Calculated properties

1. orthorhombic SrH2 (No. 62), on the lattice of BaH2: GLLB-SC (remark: doubtful) harmonic mean of the directional hole effective masses 3.108 m0
2. rhombohedral Tm2Ni6In3 (No. 167): DFT (PBE) (remark: 4f levels left out) computed Eg sampled on the k-grid (possibly larger than the full-zone gap, set to 0 when less than 0.1 eV) 0.00 eV
3. MnCoP (P-62m): DFT (PBE) magnetic moment 1.02 μ_B/atom [observed: MnCoP (Pnma): saturation moment per atom 1.01 μB (powder, magnetization)]
4. rhombohedral AgSbTi2O6 (No. 146), -0.75% biaxial strain in the (0001) plane: LDA+U (remark: doubtful: it relaxed to a cell whose proportions differ from the given one's by over 8%) atomic volume 12.3 Å^3/atom
5. ZnTe: rev-vdW-DF2 arithmetic mean of the Voigt and Reuss shear moduli 20.79 GPa, E_Hill 54.03 GPa, c11 63.25 GPa, c12 35.80 GPa, c44 27.45 GPa [observed: shear modulus 23.5 GPa, Young's modulus 60 GPa (polycrystal, 298 K), C11 71.3 GPa (cubic), C12 40.7 GPa (cubic), C44 31.2 GPa (300 K)]
6. trigonal SiGe (No. 156), +3.6% biaxial strain in the (0001) plane, other dimensions held: GFN1-xTB (tight binding) (remark: without LO-TO splitting) ω_max(Γ) 349 cm-1 [observed: Si0.5Ge0.5 (diamond-type random alloy, Fd-3m): highest zone-centre phonon 490 cm⁻¹ (film, 300 K, Raman scattering)]
7. CsCl-type MgPd (No. 221): DFT (PBEsol) compression modulus 105 GPa
8. tetragonal GaAlP2 (No. 115): DFT (PBE) a-axis lattice constant 3.896 Å, c 5.502 Å, ρ 3.155 g/cm³, average nearest-neighbor distance ⟨dNN⟩ 2.382 Å
9. rhombohedral GaAlAsSb (No. 160), +4.5% shear strain between [0001] and [1-100]: DFT (PBEsol) minimum optical phonon frequency ω_min at the Γ point (imaginary modes negative) 48.60 cm-1
10. orthorhombic Sc2NbO5 (No. 36): MACE-MPA-0 (machine-learned potential) (remark: without LO-TO splitting) ω_max(Γ) 610 cm-1
11. rhombohedral NbReS2Se2 (No. 160), at 2 GPa: DFT (PBE) near-Fermi-level density of states (DOS, window half-width ≈ 0.2 eV) 0.525 states/eV per atom
12. Nb2CSi (Pmc21): PET-OMAD-S (machine-learned potential) arithmetic mean of the Voigt and Reuss shear moduli 83.92 GPa, E_Hill 215.1 GPa, Poisson's ratio (Voigt–Reuss–Hill average) 0.281, longitudinal sound velocity vl (polycrystalline) 6.360 km s⁻¹, transverse wave speed cT in a polycrystalline solid 3.509 km s⁻¹, θD from the mean sound velocity 485.8 K
13. orthorhombic CdZnSi4O10 (No. 38): DFT (PBEsol) computed minimum direct band gap 3.387 eV
14. rhombohedral InAlSe3 (No. 161): DFT (PBE) atomic volume 23.6 Å^3/atom
15. NbOSe, nanosheet: DFT (PBEsol) near-Fermi-level density of states (DOS, window half-width ≈ 0.2 eV) 1.196 states/eV per atom
16. ErCoCuB2 (I-4m2): DFT (PBEsol) a-axis lattice constant 3.536 Å, c 8.779 Å, ρ 9.419 g/cm³, average nearest-neighbor distance ⟨dNN⟩ 2.160 Å
17. orthorhombic Na2FeO4 (No. 63), spins ferromagnetic: r2SCAN meta-GGA atomic volume 13.4 Å^3/atom
18. tetragonal TiWAl2 (No. 123): BLYP computed E_gap 0.00 eV
19. hexagonal ReWSe2Te2 (No. 187): rev-vdW-DF2 heat of formation -0.06 eV per atom
20. hexagonal WC (No. 187), -3% biaxial strain in the (0001) plane: DFT (PBE) (remark: without LO-TO splitting) ω_max(Γ) 646 cm-1
21. chalcopyrite CuGaTe2, +0.75% uniaxial strain along [001]: DFT (PBE) mean ε_trans -0.258 %
22. trigonal YbReMnSb2 (No. 156): MS2 (remark: doubtful) atomic volume 22.3 Å^3/atom
23. cubic In2Ge2O7, -0.5% biaxial strain in the (110) plane: MACE-MPA-0 (machine-learned potential) strain energy 0.507 meV/atom, avg. in-plane stress (+ = tension) -1.502 GPa
24. orthorhombic Pb4S3Se (No. 65), +3% biaxial strain in the (001) plane: DFT-LDA atomic volume 26.0 Å^3/atom
25. alpha-cristobalite SiO2 (P41212): PET-OMat-S+D3(BJ) (machine-learned potential) atomic volume 13.9 Å^3/atom [observed: volume 14.11 Å³/atom (10 K, diffraction)]
26. cubic AlN (No. 225): DFT (PBE) (remark: without LO-TO splitting) ω_max(Γ) 436 cm-1 [observed: AlN (F-43m): highest zone-centre phonon 646 cm⁻¹ (film, infrared spectroscopic ellipsometry)]
27. hexagonal YAlO3 (P63/mmc): r2SCAN meta-GGA atomic volume 11.7 Å^3/atom [observed: volume 12.34 Å³/atom (diffraction)]
28. orthorhombic KScHf2O6 (No. 38): DFT (PBEsol) atomic volume 13.7 Å^3/atom
29. tetragonal MnCoNi6 (No. 123), +0.8% biaxial strain in the (001) plane: optB88-vdW (remark: doubtful: it includes the strain energy of another functional's geometry) strain energy -2.449 meV/atom
30. B2 HfCo: DFT (PBE) (remark: not the ground state) mean magnitude of the group velocity on the Fermi surface 3.679 10⁵ m/s, electron spin polarization in an energy window around EF -4.40 %
31. tetragonal Pb2F2ClBr (No. 99), -1.5% uniaxial strain along [100]: r2SCAN meta-GGA (remark: doubtful) harmonic mean of the directional hole effective masses 1.475 m0
32. tetragonal Al2SbAs (No. 115): DFT (PBEsol) transverse wave speed cT in a polycrystalline solid 2.880 km s⁻¹, θD from the mean sound velocity 322.1 K